First-principles data

Within PBEsol, GaAl2P3 in P3m1 is found to have a heat of formation of -0.52 eV per atom.
rhombohedral CaSbTe3 in R-3, no. 148 was studied in r2SCAN+D3(BJ), where its heat of formation equals -0.67 eV per atom.
Within PBEsol, tetragonal Ni7Ir in P4/mmm, no. 123 is found to have a heat of formation of 0.11 eV per atom.
Within PBEsol, rhombohedral Ca2NiPdO6 in R3, no. 146 is found to have a heat of formation of -1.59 eV per atom.
MgRuGa in Cmcm was studied in optB88-vdW (remark: doubtful: it includes the strain energy of another functional's geometry), where its heat of formation equals -0.24 eV per atom.
monoclinic Rh3AgCu4 in Cm, no. 8 was studied in SOGGA (remark: doubtful: it includes the strain energy of another functional's geometry), where its heat of formation equals 0.15 eV per atom.
rhombohedral MgMn4S3Se2 in R3m, no. 160 was studied in r2SCAN (remark: not the ground state), where its heat of formation equals -1.11 eV per atom.
LaZn2SbAs in P4/nmm was studied in r2SCAN, where its heat of formation equals -0.56 eV per atom.
tetragonal RbKSc2P2O in I4mm, no. 107 was studied in HSE06 (remark: doubtful: it includes the strain energy of another functional's geometry), where its heat of formation equals -1.62 eV per atom.
Within HSE06, tetragonal Ba2SrInO in P4/mmm, no. 123 is found to have a heat of formation of -1.28 eV per atom.
trigonal Zr3TaSe8 in P-3m1, no. 164 was studied in rev-vdW-DF2, where its heat of formation equals -1.20 eV per atom.
Within rev-vdW-DF2, monoclinic Mo3S2Se4 in Cm, no. 8 is found to have a heat of formation of -0.80 eV per atom.
Within PET-OMat-S (machine-learned potential), orthorhombic NbCr3C4 in Fmm2, no. 42 is found to have a heat of formation of -0.03 eV per atom.
Within HSE06, monoclinic IrGa in P2_1/c, no. 14 is found to have a heat of formation of -0.48 eV per atom. Experimentally, IrGa (Pm-3m) has a formation enthalpy of -86.6 kJ/mol (give or take 0.019, by direct synthesis calorimetry).
orthorhombic Zr2MnRh in Cmmm, no. 65 was studied in AM05 (remark: doubtful: it includes the strain energy of another functional's geometry), where its heat of formation equals -0.46 eV per atom.
monoclinic NbZrCoSi2 in C2/m, no. 12 was studied in r2SCAN, where its heat of formation equals -0.79 eV per atom.